[MACE-MPA-0 (machine-learned potential)] Ca₂Mg₂SiGe (space group Cm): cell volume per atom = 23.1 Å³/atom
[r2SCAN+D3(BJ)] C₈H₂₀AsLiO₄ (space group C2/c), at 12 GPa: cell volume per atom = 6.2 Å³/atom
[DFT-r2SCAN] VMnAl₂ (space group P4/mmm), ε_biax = -3% in the (001) plane (remark: doubtful): cell volume per atom = 13.4 Å³/atom
[rigid-ion Morse (force field)] Zn2TiO4 (space group P4322), +1.5% biaxial strain in the (001) plane: cell volume per atom = 10.8 Å³/atom [expt.: unstrained Zn2TiO4 (P4322): volume = 10.81 Å³/atom (diffraction)]
[DFT-PBEsol] Ba₄Sr₃MgGe₄ (space group Pm), ε_biax = +1.5% in the (001) plane: cell volume per atom = 33.6 Å³/atom
[MEAM (force field)] NiPt (space group P2/m), [001] axis strained uniaxially by +2%: cell volume per atom = 13.1 Å³/atom
[DFT-HSE06] In₂Al₅As₄P₃ (space group R3m), at 2 GPa: cell volume per atom = 22.7 Å³/atom
[PET-OMAD-S (machine-learned potential)] SrNa2S2 (space group I4/mmm): cell volume per atom = 22.5 Å³/atom
[DFT-PBEsol] Ba2CdGe2O7 (space group P-421m): cell volume per atom = 17.1 Å³/atom
[DFT-PBEsol] Co₄SSe₂Te (space group C222): cell volume per atom = 16.4 Å³/atom
[rVV10] La₂SnBr₂ (space group R3̄m), ε_biax = +2% in the (0001) plane: cell volume per atom = 36.6 Å³/atom
[DFT-HSE06] Pb₆Cd₄Se₄TeS₅ (space group Pm), [100] axis strained uniaxially by -1.5%: cell volume per atom = 25.7 Å³/atom